DFT results

Task: estimate the HSE06 hybrid DFT result for trigonal SnMg7S6Se2 (No. 156).
Answer: calculated smallest direct gap 2.065 eV and hole mass (harmonic mean over directions) 3.563 m_e

Q: What does vdW-DF give for TeF6 (Im-3m) (at 6 GPa)?
A: The calculated smallest direct gap is 2.995 eV.

Task: estimate the mBJ result for cubic LiBa4Bi3O12 (No. 229) (under uniaxial strain of +2% in the [111] direction, other dimensions fixed).
Answer: calculated smallest direct gap 1.852 eV

Task: estimate the HSE12s result for kesterite-type Cu2ZnGeS4.
Answer: calculated smallest direct gap 2.337 eV, hole mass (harmonic mean over directions) 0.573 m_e, shear modulus (Hill average) 34.84 GPa, Young's modulus (Hill average) 90.35 GPa, elastic constant C11 101.8 GPa and elastic constant C12 57.19 GPa
In the lab, it shows a band gap of 2.25 eV (single crystal, spectroscopic ellipsometry at room temperature).

Task: estimate the RS-DDH result for rhombohedral Li2TaNbO6 (No. 146).
Answer: calculated smallest direct gap 5.576 eV

Task: estimate the vdW-DF-C09 result for trigonal HfSn4Se10 (No. 164).
Answer: calculated smallest direct gap 0.980 eV

Q: What does HSE06 hybrid DFT give for orthorhombic CaGa2Se2Te2 (No. 66)?
A: The calculated smallest direct gap is 1.897 eV, the hole mass (harmonic mean over directions) is 0.519 m_e, the shear modulus (Hill average) is 9.89 GPa, the Young's modulus (Hill average) is 26.80 GPa, the Poisson's ratio (Hill average) is 0.355 and the longitudinal speed of sound in a polycrystal is 3.005 km/s.

Task: estimate the GW (G₀W₀@r2SCAN) result for orthorhombic GaAlPAs (No. 25).
Answer: calculated smallest direct gap 2.248 eV

Task: estimate the vdW-DF-C09 result for rhombohedral MgCdSSe (No. 160) (constrained to the MgZnSSe lattice).
Answer: calculated smallest direct gap 1.588 eV

Q: What does HSE06 hybrid DFT give for monoclinic Ca2WSeO8 (No. 13) (uniaxial strain ε = +0.75% along [100])?
A: The calculated smallest direct gap is 5.845 eV, the energy relative to the unstrained cell is 0.148 meV/atom and the uniaxial stress, positive in tension is 0.733 GPa.

Task: estimate the vdW-DF-C09 result for zircon-type ScVO4 (-3% (110) biaxial strain).
Answer: calculated smallest direct gap 2.757 eV
Experiment gives unstrained ScVO4 (I41/amd) an optical gap of 3.49 eV (77 K, lowest band of the luminescence excitation spectrum).

Q: What does evGW@r2SCAN give for orthorhombic CuCd2GaSe4 (No. 31)?
A: The calculated smallest direct gap is 0.990 eV and the median energy of the optical transitions is 5.394 eV.

Q: What does AM05 give for hexagonal Li3N (No. 191)?
A: The calculated smallest direct gap is 1.249 eV.

Q: What does r2SCAN meta-GGA give for triclinic AlPS2Se2 (No. 1)?
A: The calculated smallest direct gap is 2.426 eV.

Task: estimate the HSE06 hybrid DFT result for trigonal Al6N2P3As (No. 156) (at 4 gigapascals).
Answer: calculated smallest direct gap 0.232 eV

Task: estimate the r2SCANh result for AsCl5 (C2/m) (at 0.5 GPa).
Answer: calculated smallest direct gap 2.243 eV

Task: estimate the evGW@r2SCAN result for orthorhombic In7P3As3Sb (No. 44).
Answer: calculated smallest direct gap 0.610 eV

Task: estimate the HSE06 hybrid DFT result for monoclinic UCu2P2O10 (No. 12) ((010) biaxial strain, ε∥ = +3%, ε⊥ = 0).
Answer: calculated smallest direct gap 3.746 eV and largest spin moment on one atom 0.787 μB

Q: What does DD-r2SCANH give for monoclinic AuAgC4P4 (No. 13)?
A: The calculated smallest direct gap is 1.998 eV.

Task: estimate the DFT (PBEsol) result for hexagonal NaYbSe2 (No. 194) (remark: 4f levels left out).
Answer: calculated smallest direct gap 2.437 eV

Task: estimate the r2SCAN50 result for antiperovskite Ca3SnO (Pm-3m).
Answer: calculated smallest direct gap 2.412 eV

Q: What does PBE0-1/3 give for Ca4Sn2S3O5 (Pm)?
A: The calculated smallest direct gap is 3.203 eV.

Task: estimate the DFT-LDA result for hexagonal LiAgC2 (No. 187).
Answer: calculated smallest direct gap 2.193 eV

Task: estimate the WC result for tetragonal AgLiWO4 (No. 82) (constrained to the NaLiWO4 lattice).
Answer: calculated smallest direct gap 3.295 eV

Task: estimate the LC-ωPBE result for Ga4TeS3 (Pm) (+2.25% shear strain between [100] and [010]).
Answer: calculated smallest direct gap 6.676 eV

Task: estimate the HSE06 hybrid DFT result for Be8CoIrAl2 (P-4m2) (at 6 GPa).
Answer: calculated smallest direct gap 0.923 eV and median energy of the optical transitions 3.817 eV

Q: What does HLE17 give for cubic Mg2GeO4 (No. 227) (at 10 gigapascals)?
A: The calculated smallest direct gap is 4.522 eV.
Measurements on Mg2GeO4 (spinel, Fd-3m) find an optical gap of 5.1 eV (film, spectroscopic ellipsometry).

Q: What does HSE06+D3(BJ) give for triclinic C8H12N4 (No. 2) (at 0.5 gigapascals)?
A: The calculated smallest direct gap is 4.909 eV.

Q: What does GW (G₀W₀@r2SCAN) give for rhombohedral CsVCl6 (No. 166)?
A: The calculated smallest direct gap is 2.990 eV.

Q: What does GLLB-SC give for tetragonal ordered Mg0.5Cd0.5S (No. 115)?
A: The calculated smallest direct gap is 3.661 eV.

Task: estimate the HSE06 hybrid DFT result for rhombohedral Mg2Hg3SSe4 (No. 160).
Answer: calculated smallest direct gap 0.770 eV

Task: estimate the r2SCAN-L result for tetragonal B7NP6 (No. 119) ((001) biaxial strain, ε∥ = +3%, ε⊥ = 0).
Answer: calculated smallest direct gap 0.838 eV